First-principles data

At the PBEsol level, Cl2 F1 Lu1 [C2/c] (P = 4 GPa) shows a lowest zone-centre optic mode frequency (negative when imaginary) of 88.54 1/cm, an orientationally averaged electronic relative permittivity ε_r,∞ of 3.763 and an orientationally averaged refractive index in the long-wavelength limit of 1.940.
At the MN15-L level, Au1 H3 K1 [I4/mmm] (remark: doubtful) shows a m_e* of 0.33 m_0.
According to PBEsol, cobalt monoboride [Cmcm] has an atomic volume of 7.6 Å^3/atom. Measurements on CoB (Pnma) find a volume of 7.86 Å³/atom (diffraction).
According to PBEsol+D3, NaZnSO4F [C2/c] has an atomic volume of 11.3 Å^3/atom.
At the HSE06 level, Co4 Si4 Ta1 Zr1 [Cmmm] (under biaxial strain of +1.6% in the (001) plane) shows an atomic volume of 13.0 Å^3/atom.
According to mBEEF, Co1 Ga1 Hf1 Os1 [F-43m] (constrained to the HfFeCoGa lattice) has a DOS near E_F (about ±0.2 eV) of 0.156 states/eV per atom, a mean Fermi speed of 2.129 10⁵ m/s and a highest spin moment of any atom of 0.000 Bohr magnetons.
At the PBEsol+DMFT level, As1 Nb1 Ni1 [P-62m] (constrained to the MoNiAs lattice) shows a maximum dynamically screened moment of a d shell in the paramagnetic state of 0.113 Bohr magnetons, a maximum instantaneous local moment of a d shell of 1.728 Bohr magnetons and a mass enhancement m*/m of 1.173.
At the PBEsol level, Ba3 O2 Se1 [P-3m1] (remark: without LO-TO splitting) shows a highest phonon wavenumber at q = 0 (without LO–TO splitting) of 340 1/cm.